First-principles data

HSE gives cubic ytterbium aluminum tantalum oxide (Yb2AlTaO6) (Fm-3m) a calculated minimum direct band gap of 2.35 eV. HSE predicts that tetragonal ThNF (P4/nmm) has a calculated VBM–CBM gap of 3.62 eV. Experiment gives ThNF (R-3m) a band gap of 3.0 eV (approximate experimental value). r²SCAN gives orthorhombic Li2O3(O2) (Pmn21) (remark: the magnetic order is undecided) a largest atom-resolved magnetic moment of 0.46 Bohr magnetons, a saturation magnetization of 0.00 T, a magnitude of the spin polarization at the Fermi level of 0.0 % and a magnetic energy difference ΔE = E_other − EFM (lowest-energy other order) of 0.0 meV per magnetic atom. r2SCAN+rVV10 gives BaNiSi2O6 (I4/mmm) a crystallographic density Dx of 4.32 g/cm³, a signed distance to the hull of all other phases (positive above) of 43 meV per atom and an E_coh of 6.16 eV/atom. HSE predicts that monoclinic barium gold iodide (Ba2AuI5) (C2/m) has a calculated VBM–CBM gap of 4.06 eV. r²SCAN predicts that monoclinic lithium manganese aluminum nitride (Li2MnAlN4) (Pc) has a total magnetic moment per atom of 0.00 μB per atom. HSE predicts that trigonal Na3I2Cl (P-3m1) has a calculated minimum direct band gap of 4.44 eV. HSEsol gives monoclinic Be2BPS6 (C2) an E_form of -0.65 eV/atom. r²SCAN gives tetragonal Sr2Pb2SmCu3O8 (P4/mmm) (remark: 4f moments left out) a largest atom-resolved magnetic moment of 0.50 Bohr magnetons, a saturation magnetization of 0.00 T and a magnetic energy difference ΔE = E_other − EFM (lowest-energy other order) of -64 meV per magnetic atom. r²SCAN gives trigonal zinc manganese sulfide (ZnMnS2) (P3m1) a largest atom-resolved magnetic moment of 4.11 Bohr magnetons, a saturation magnetization of 0.00 T and a magnetic energy difference ΔE = E_other − EFM (lowest-energy other order) of -196 meV per magnetic atom. GGA-PBE gives antiperovskite Tm3InN (remark: 4f levels left out) a calculated VBM–CBM gap of 0.00 eV. HSE gives tetragonal zinc fluoride (ZnF2) (P42/nmc) a calculated VBM–CBM gap of 6.20 eV. In the lab, ZnF2 (P42/mnm) shows a band gap of 7.0 eV.